| Crystal | Space group | System | Functional | Atomic volume [Å^3/atom] | expt. |
|---|---|---|---|---|---|
| triclinic AgAuCF$_{6}$ | P$\bar{1}$ | - | r2SCAN+rVV10 | 13.5 | - |
| Ga2GeSi2Te3 | R3m | - | optB86b-vdW | 27.2 | - |
| Mn2GeTaSe6 | P-1 | - | r2SCAN+rVV10 | 22.7 | - |
| MgPd5P4 | P4/mbm | - | r2SCAN+rVV10 | 15.4 | - |
| triclinic Pd$_{2}$Ir$_{2}$S$_{5}$ | P1 | - | r2SCAN+rVV10 | 17.1 | - |
| rhombohedral Ge$_{2}$Te | R$\bar{3}$m | - | r2SCAN+rVV10 | 25.9 | - |
| triclinic Co$_{3}$GaGe$_{3}$ | P$\bar{1}$ | - | r2SCAN | 13.6 | - |
| triclinic Ba$_{2}$WPN$_{5}$ | P$\bar{1}$ | - | r2SCAN | 18.2 | - |
| hexagonal TiP | P6$_{3}$/mmc | - | r2SCAN+rVV10 | 15.7 | - |
| monoclinic La$_{2}$Zn$_{2}$BN$_{3}$ | C2/m | - | r2SCAN | 16.2 | - |
| triclinic Zn$_{2}$Ta$_{2}$O$_{7}$ | P$\bar{1}$ | - | r2SCAN | 11.5 | - |
| rhombohedral Na$_{2}$BaMgI$_{6}$ | R3 | - | r2SCAN | 40.5 | - |
| hexagonal HfZn$_{2}$ | P6$_{3}$/mmc | - | r2SCAN | 16.6 | HfZn2 (Fd-3m): volume = 16.34 Å³/atom (diffraction) |
| GaSbSe | P3m1 | - | r2SCAN+D4 | 27.4 | - |
| Se | P-3m1 | no spin | r2SCAN+rVV10 | 23.9 | Se (P21/c): volume = 30.13 Å³/atom (diffraction) |
| ZrSi2N4 | Cc | - | r2SCAN | 12.2 | - |